Simulation summary

## Co$_{4}$W$_{2}$Ti$_{2}$CaNaGeAs$_{5}$ [Pm]
HSE06 results
computed least direct gap: 0.85 eV

## wurtzite boron arsenide [P6$_{3}$mc]
HSE06+D3 results
computed least direct gap: 3.17 eV
density: 5.41 g/cm³
energy above competing phases: 10 meV/atom
expt.: BAs (zinc blende, F-43m): smallest direct gap = 4.12 eV (300 K, spectroscopic ellipsometry); BAs (zincblende, F-43m): density = 5.22 g/cm³ (300 K)

## Au$_{3}$GdO$_{6}$ [R$\bar{3}$]
r2SCAN results
computed least direct gap: 1.75 eV

## InBa$_{11}$Sb$_{2}$As$_{7}$ [Iba2]
HSE06 results
computed least direct gap: 1.54 eV

## GaLiGe$_{2}$Si$_{5}$As$_{2}$ [P2$_{1}$/m]
HSE06 results
computed least direct gap: 0.83 eV

## AlMgNOF$_{6}$ [Ima2]
HSE06 results
computed least direct gap: 3.48 eV

## RaPo [Fm$\bar{3}$m]
HSE06 results
computed least direct gap: 2.21 eV

## ThRb$_{4}$Se$_{8}$ [I$\bar{4}$]
HSE06 results
computed least direct gap: 2.40 eV
computed band gap with spin-orbit coupling: 2.35 eV

## In2SnO5 [Pnma]
HSE06 results
computed least direct gap: 2.71 eV
density: 7.11 g/cm³

## Ga$_{2}$ZnON$_{2}$ [Cmc2$_{1}$]
HSE06 results
computed least direct gap: 2.86 eV
density: 5.94 g/cm³
energy above competing phases: 20 meV/atom

## half-Heusler FeTaSb [F$\bar{4}$3m]
HSE06 results
computed least direct gap: 2.42 eV

## CdMg$_{4}$S$_{5}$ [P3m1]
HSE06 results
computed least direct gap: 3.22 eV

## calcite-type gallium borate
HSE06 results
computed least direct gap: 6.26 eV

## FeAsS [P21/c]
HSE06 results
computed least direct gap: 1.67 eV
computed band gap with spin-orbit coupling: 1.30 eV
expt.: band gap = 0.78 eV

## Zn$_{4}$K$_{10}$Ge$_{4}$Se$_{3}$S$_{14}$ [R3m]
HSE06 results
computed least direct gap: 2.95 eV
density: 2.76 g/cm³
energy above competing phases: 2 meV/atom

## cesium fluoride (CsF) [P6$_{3}$/mmc]
HSE06 results
computed least direct gap: 7.35 eV

## Ge$_{4}$Se$_{3}$S [P$\bar{1}$]
HSE06 results
computed least direct gap: 1.47 eV
computed band gap with spin-orbit coupling: 1.46 eV
expt.: GeS0.25Se0.75 (alloy, Pnma): band gap = 1.27 eV (nanostructure, diffuse reflectance)

## AgFeS2 [I-42d]
HSE06 results
computed least direct gap: 2.12 eV
computed band gap with spin-orbit coupling: 1.87 eV
expt.: AgFeS2 (I-42d): band gap = 0.88 eV (nanostructure, optical measurements on nanowire ensembles)

## Be$_{3}$MgS$_{4}$ [I$\bar{4}$2m]
HSE06 results
computed least direct gap: 4.08 eV

## Y2WO6 [P2/c]
HSE06 results
computed least direct gap: 4.90 eV
computed band gap with spin-orbit coupling: 4.81 eV

## Na2AgSb [Cmcm]
HSE06 results
computed least direct gap: 1.15 eV

## Rh$_{3}$BiO$_{6}$ [C2/m]
HSE06 results
computed least direct gap: 2.51 eV

## InPSe₂S₂ [No. 5]
r2SCAN+rVV10 results
computed least direct gap: 2.43 eV

## CsYZnS3 [Cmcm]
HSE06 results
computed least direct gap: 3.72 eV

## Ga$_{2}$HgS$_{2}$ [P$\bar{3}$m1]
HSE06 results
computed least direct gap: 1.42 eV

## tetragonal YOCl [P4/nmm]
HSE06 results
computed least direct gap: 6.49 eV

## Mg$_{3}$PN [R$\bar{3}$]
HSE06+D3 results
computed least direct gap: 2.28 eV
density: 2.58 g/cm³
energy above competing phases: 172 meV/atom

## CsAlC$_{2}$N$_{4}$ [Fdd2]
HSE06 results
computed least direct gap: 5.13 eV

## Zn$_{2}$BF$_{4}$As [C2]
HSE06 results
computed least direct gap: 3.82 eV
computed band gap with spin-orbit coupling: 3.63 eV

## ZnTiMoO6 [R3]
r2SCANh results
computed least direct gap: 3.92 eV
computed band gap with spin-orbit coupling: 3.91 eV
density: 5.00 g/cm³
energy above competing phases: 83 meV/atom

## Cd$_{3}$MgSe$_{4}$ [P$\bar{4}$3m]
HSE06 results
computed least direct gap: 2.04 eV

## lanthanum borate (LaBO$_{3}$) [Cmcm]
HSE06 results
computed least direct gap: 6.14 eV
computed band gap with spin-orbit coupling: 6.14 eV